{"formula": "Al5BN6", "sg": "P-62m", "xc": "evGW0@r2SCAN", "calculated bandgap energy [eV]": 4.09}
{"formula": "NiTa(001) surface", "sg": "P4/nmm", "case": "11.5 Å thick layer", "xc": "HISS+SOC", "calculated bandgap energy [eV]": 0.00}
{"formula": "rock-salt BaTe", "sg": "Fm-3m", "xc": "HSE06", "calculated bandgap energy [eV]": 2.33}
{"formula": "Cu2S3Si(010) surface", "sg": "Imm2", "case": "10.8 Å thick layer", "xc": "HSE06", "calculated bandgap energy [eV]": 1.37, "observed": "bulk Cu2S3Si (Cc): band gap 2.56 eV (powder)"}
{"formula": "NiSbTe", "sg": "P213", "case": "(001) surface, 9.4 Å film", "xc": "HSE06", "calculated bandgap energy [eV]": 0.00}
{"formula": "AlIn2Pt2", "sg": "Cm", "xc": "HSE06", "calculated bandgap energy [eV]": 0.00}
{"formula": "Ba3Cd3Ga6Li2Zn", "sg": "C2", "xc": "r2SCAN+D4", "calculated bandgap energy [eV]": 0.00}
{"formula": "Hf2N3Zr2(110) surface", "sg": "C2/m", "case": "9.2 Å thick layer", "xc": "rev-vdW-DF2", "calculated bandgap energy [eV]": 0.00}
{"formula": "Ca2N4SnZr", "sg": "P2/m", "xc": "HSE06", "calculated bandgap energy [eV]": 2.16}
{"formula": "ordered Cd0.25Zn0.75S(11-20) surface", "sg": "R3m", "case": "3.9 Å thick layer", "xc": "HSE06", "calculated bandgap energy [eV]": 3.75, "observed": "Cd0.25Zn0.75S (alloy, P63mc): band gap 3.2 eV (film, optical absorption)"}
{"formula": "BiCsN", "sg": "C2/m", "xc": "HSE12s+SOC", "calculated bandgap energy [eV]": 0.00}
{"formula": "NSnY2(11-20) surface", "sg": "R-3m", "case": "3.5 Å thick layer", "xc": "PBEsol", "calculated bandgap energy [eV]": 0.00}